{"compound": "Am2O2BrCl", "space_group": "P4mm", "system": "+3% biaxial strain in the (100) plane, other dimensions held", "method": "DFT-PBEsol", "highest spin moment of any atom [μ_B]": 6.046, "E_strained − E_unstrained [meV/atom]": 11.31, "average in-plane stress (tensile positive) [GPa]": 3.384}
{"compound": "AgBa₆In₃Zn₂", "space_group": "Immm", "method": "PET-OMat-S (machine-learned potential)", "minimum optical phonon frequency ω_min at the Γ point (imaginary modes negative) [cm^-1]": 26.95}
{"compound": "O₄PRb₂Tl", "space_group": "Imm2", "method": "SCAN", "E_form [eV atom⁻¹]": -2.18}
{"compound": "AgFPbSe", "space_group": "P4/nmm", "system": "ε_biax = +1% in the (001) plane", "method": "TASK", "theoretical band gap Eg [eV]": 2.09}
{"compound": "SSeU", "space_group": "Pnma", "method": "DFT-PBEsol", "distance from Se to its farthest first-shell neighbor [Å]": 3.570}
{"compound": "YSc5AlN7", "space_group": "R3m", "method": "DFT (r2SCAN)", "conduction-band effective mass [m_0]": 0.27}
{"compound": "AgCl₆KMn", "space_group": "P312", "method": "hybrid DFT (HSE06)", "remark": "doubtful", "hole effective mass (harmonic mean over directions) [m_0]": 3.512}
{"compound": "AsMoSbTa", "space_group": "Imm2", "method": "PET-OMAD-S (machine-learned potential)", "minimum optical phonon frequency ω_min at the Γ point (imaginary modes negative) [cm^-1]": 114.7}
{"compound": "kesterite CdCu2GeSe4", "space_group": "I-4", "method": "PET-OMat-S (machine-learned potential)", "average volume per atom [Å³ per atom]": 24.0}
{"compound": "Ti2TaCu6", "space_group": "P6/mmm", "system": "at 4.5 GPa", "method": "rVV10", "electronic density of states near the Fermi level (within about 0.2 eV) [states/eV per atom]": 0.499}
{"compound": "PbS", "space_group": "Amm2", "method": "DFT-PBEsol", "average volume per atom [Å³ per atom]": 28.9, "lab value": "PbS (Fm-3m): volume 25.86 Å³/atom (120 K, diffraction)"}
{"compound": "Se₂W", "space_group": "P6̄m2", "method": "rev-vdW-DF2", "conduction-band effective mass [m_0]": 0.51}
{"compound": "CoGe₆Sr₂", "space_group": "C2/m", "method": "DFT-PBE", "average volume per atom [Å³ per atom]": 21.8}
{"compound": "AgCu₃Si₂Te₈Zn₂", "space_group": "C2", "system": "ε_biax = +0.5% in the (010) plane", "method": "PET-OMAD-S (machine-learned potential)", "average volume per atom [Å³ per atom]": 27.0}
{"compound": "Cd₂STe₄Zn₃", "space_group": "R3m", "method": "hybrid DFT (HSE06)", "average volume per atom [Å³ per atom]": 29.5}
{"compound": "θ-NTa", "space_group": "P6̄m2", "method": "HSE03", "theoretical band gap Eg [eV]": 0.00, "lab value": "NTa (ε, hexagonal B35): band gap 0 eV (a metal, no gap)"}
{"compound": "Y2Sc2InN5", "space_group": "C2/m", "method": "SCAN+rVV10", "remark": "doubtful", "conduction-band effective mass [m_0]": 0.36}
{"compound": "C₄TaW₂Zr", "space_group": "C2/m", "system": "at p = 3 GPa", "method": "optB88-vdW", "average volume per atom [Å³ per atom]": 11.2}
{"compound": "C4H12F2CuN20", "space_group": "P4nc", "method": "HSE06+D3(BJ)", "net magnetization [Bohr magnetons per atom]": 0.03}
{"compound": "Nb₃Pd₁₂Ti", "space_group": "P3̄m1", "method": "hybrid DFT (HSE06)", "average volume per atom [Å³ per atom]": 15.1}
{"compound": "Br₄HgTi₂", "space_group": "C2/m", "method": "rSCAN", "remark": "doubtful: the gap is so narrow that the bands may be inverted", "conduction-band effective mass [m_0]": 1.46}
{"compound": "CdHfKS₄Tl", "space_group": "I222", "method": "PET-OMat-S+D3(BJ) (machine-learned potential)", "Hill shear modulus [GPa]": 9.17, "Hill-averaged Young's modulus [GPa]": 24.84, "ν (Hill average)": 0.355, "polycrystalline longitudinal sound velocity [km/s]": 2.715, "transverse acoustic velocity vT in polycrystalline form [km/s]": 1.287, "Debye characteristic temperature from elastic data [K]": 147.7}
{"compound": "Co4GeSi", "space_group": "P4/mmm", "method": "MS-B86bl", "theoretical band gap Eg [eV]": 0.00}
{"compound": "Mo₂Se₈SnW", "space_group": "P3m1", "method": "HSE06+D3(BJ)", "theoretical band gap Eg [eV]": 0.00}
{"compound": "CdHg₂S₂Se", "space_group": "Cmc2₁", "system": "at p = 3 GPa", "method": "DFT (r2SCAN)", "average volume per atom [Å³ per atom]": 25.8}
{"compound": "Rb₂Se₅Si₂", "space_group": "C2/c", "system": "ε_biax = -2.4% in the (001) plane", "method": "PET-OMat-S (machine-learned potential)", "average volume per atom [Å³ per atom]": 34.7}
{"compound": "S₄SeTeTi₃", "space_group": "P3m1", "system": "at p = 8 GPa", "method": "LAK", "electronic density of states near the Fermi level (within about 0.2 eV) [states/eV per atom]": 0.297}
{"compound": "Co₈MoTa₂W", "space_group": "P3m1", "method": "DFT-PBEsol", "average volume per atom [Å³ per atom]": 11.9}
{"compound": "Ag₄Cd₂GeS₈Sn", "space_group": "Pm", "system": "at p = 4.5 GPa", "method": "DFT (r2SCAN)", "theoretical band gap Eg [eV]": 1.03}
{"compound": "L12 Fe₃Ga", "space_group": "Pm3̄m", "system": "-1% [110] uniaxial strain", "method": "DFT-PBEsol", "net magnetization [Bohr magnetons per atom]": 1.74}
{"compound": "BiO₄Y", "space_group": "I4₁/amd", "method": "MGGAC", "remark": "doubtful", "hole effective mass (harmonic mean over directions) [m_0]": 1.304}
{"compound": "AgMg₂Ni", "space_group": "Fm3̄m", "method": "DFT (r2SCAN)", "average volume per atom [Å³ per atom]": 15.9}